Simulation summary

GFN1-xTB (tight binding) gives trigonal ordered Ge₀.₂Si₀.₈C in #156 (remark: without LO-TO splitting) a highest Γ-point phonon frequency of 766 1/cm. GGA-PBEsol gives B11 TiAg an atomic volume of 17 A^3/atom. Experiment gives TiAg (P4/mmm) a volume of 17.17 Å³/atom (diffraction). GGA-PBEsol gives tetragonal ReMoO₆ in #123 (+1% (001) biaxial strain) a strain along the (001) plane normal of -0.161 %. PET-OMAD-S (machine-learned potential) gives AuCu3Sb4 in P2/m a lowest optical phonon frequency at Γ (imaginary shown as negative) of 42.05 1/cm.